Simulation summary

| Formula | Symmetry | System | observed | Theory | Remark | Result |
|---|---|---|---|---|---|---|
| VSe | Cmcm | +3% uniaxial strain along [010] | - | GGA-PBEsol | - | net magnetic moment μ 0.00 μ_B/atom |
| CaZrSiGeO7 | P1, triclinic | -2.4% biaxial strain in the (001) plane | - | HSE | - | longest Ca–X distance (X = first-shell neighbor) 2.643 Å; relative change in the (001) interplanar spacing 1.999 % |
| Co6PtGe4 | P3m1, trigonal | - | - | vdW-DF2 | doubtful: it includes the strain energy of another functional's geometry | formation energy per atom 0.30 eV/atom |
| Ni12AlP3 | P4/mmm, tetragonal | -1.6% biaxial strain in the (100) plane | - | PET-MAD-S 1.6 (machine-learned potential) | - | strain energy per atom 5.287 meV atom⁻¹; mean biaxial stress (tension positive) -5.332 GPa |
| PtSiGe | P42/mmc, tetragonal | - | - | DFT-LDA | - | computed band gap 0.00 eV |
| MnPtNi2 | P4/mmm, tetragonal | - | - | HSE | doubtful: it includes the strain energy of another functional's geometry | formation energy per atom -0.42 eV/atom |
| ScNi2Sb | Fm-3m, cubic | - | - | SevenNet-0 (machine-learned potential) | - | lowest Γ-point phonon frequency excluding acoustic modes (imaginary reported as negative) 82.28 1/cm |
| triclinic CaGe2O5 | - | - | volume = 11.35 Å³/atom (diffraction) | HSE | - | volume 11.4 Å³ per atom |
| NiPO4 | I41md, tetragonal | - | - | HSE | - | largest local magnetic moment (spin contribution) 0.997 Bohr magnetons |
| MnFe2MgN | P4/mmm, tetragonal | +2% biaxial strain in the (001) plane | - | WC | - | net magnetic moment μ 0.85 μ_B/atom |
| MnFeCo3Ni3 | P4mm, tetragonal | - | - | PET-OMat-S (machine-learned potential) | - | second-order elastic constant C44 128.6 GPa; ν (Hill average) 0.268; aggregate compressional wave velocity VP 5.477 km s⁻¹; speed of sound (shear waves, polycrystal) 3.085 km s⁻¹; Debye temperature from elastic constants 458.2 K |
| YAlGaN3 | Imm2, orthorhombic | - | - | r²SCAN | - | direction-averaged hole mass mh (harmonic mean) 0.477 m₀ |
| TlHBr2 | I4/mcm, tetragonal | +4.5% shear strain between [110] and [001] | - | GGA-PBEsol | - | direction-averaged hole mass mh (harmonic mean) 0.526 m₀; strain energy per atom 1.143 meV atom⁻¹; shearing stress 0.305 GPa |
| HfZr2Pt4Sb4 | I-42m, tetragonal | - | - | PET-OMAD-S (machine-learned potential) | - | formation energy per atom -0.86 eV/atom |
| Sn2Cd4Se3Te3 | Cm | - | - | optB88-vdW | - | electron effective mass m* 0.36 m₀ |
| NiAl2Se4 | C2/m | - | - | GGA-PBEsol | not the ground state; doubtful | formation energy per atom -0.58 eV/atom |